Calculated properties

MACE-MPA-0 (machine-learned potential) gives Y2CO [R-3m] a G_VRH of 76.08 GPa, a Hill Young's modulus EH of 189.2 GPa, a stiffness matrix element C11 of 251.9 GPa, a stiffness matrix element C12 of 81.16 GPa, a stiffness matrix element C13 of 58.73 GPa and a stiffness matrix element C33 of 213.3 GPa.
PET-OMAD-S (machine-learned potential) gives Zn6S5Te [#8] (-1% [100] uniaxial strain) a mean atomic volume of 20.5 Å³ per atom.
r²SCAN+D3(BJ)-ATM gives LaNbO4 [P-4m2] a formation energy of -3.08 eV per atom.
AM05 predicts that ScAlN2 [#123] has a G_VRH of 179.6 GPa, a Hill Young's modulus EH of 424.9 GPa, a stiffness matrix element C11 of 485.4 GPa, a stiffness matrix element C12 of 57.84 GPa and a stiffness matrix element C13 of 130.0 GPa.
DFT-r2SCAN gives AlB2-type tungsten diboride a stiffness matrix element C13 of 272.3 GPa, a stiffness matrix element C33 of 390.2 GPa, a stiffness matrix element C44 of 144.4 GPa, a ν (Hill average) of 0.297, a speed of sound (longitudinal, polycrystalline) of 6.493 km/s and a polycrystalline transverse sound velocity of 3.492 km/s.
MACE-MPA-0 (machine-learned potential) gives Al2PCl [#156] (remark: doubtful: it includes the strain energy of another functional's geometry) a formation energy of -0.33 eV per atom.
Experiment gives LiF (Fm-3m) a band gap of 13.6 eV (direct, at zone centre). HSE06@PBE predicts that LiF (lithium fluoride) [#225] has a calculated Eg of 11.62 eV.
Experimentally, PbS (Fm-3m) has a volume of 26.15 Å³/atom (diffraction). PET-MAD-S 1.6 (machine-learned potential) gives B1 lead sulfide a mean atomic volume of 26.8 Å³ per atom.
PET-MAD-S 1.6 (machine-learned potential) gives W2TiGeSi5 [I4mm] a mean atomic volume of 13.8 Å³ per atom.
DFT-r2SCAN predicts that Pb4SiGe5 [#44] has a formation energy of 0.24 eV per atom.
PBE+D3 gives LiAgCO3 [#1] (67% unlike-species pairs, P1 ordering) (remark: doubtful: it includes the strain energy of another functional's geometry) an energy relative to the P21 ordering with 67% unlike pairs of 7.156 meV/atom.
In the lab, Si0.5Ge0.5 (alloy, amorphous) shows an optical gap of 1.45 eV (film, hydrogenated a-Si,Ge:H, about 50 at.% Ge, glow discharge, Tauc plot). DFT-HSE06 predicts that SiGe [#187] (-1% [11-20] uniaxial strain) has a calculated Eg of 0.87 eV.